Calculated properties

Q: What does SevenNet-0 (machine-learned potential) give for NbSn2 (space group Fddd) (at 3 GPa)?
A: The mean atomic volume is 22.0 Å^3/atom.
As measured, NbSn2 (Fddd) at ambient pressure has a volume of 22.19 Å³/atom (diffraction).

Task: estimate the HSE06 hybrid DFT result for CoHf3Sb2Ti3 (space group P-62m).
Answer: mean atomic volume 18.8 Å^3/atom

Task: estimate the PET-OMAD-S (machine-learned potential) result for Pb2S4SnZn (space group Pm) (at 8 GPa).
Answer: mean atomic volume 21.9 Å^3/atom

Task: estimate the EAM (force field) result for Au2Cu2Ni5 (space group Immm).
Answer: mean atomic volume 12.4 Å^3/atom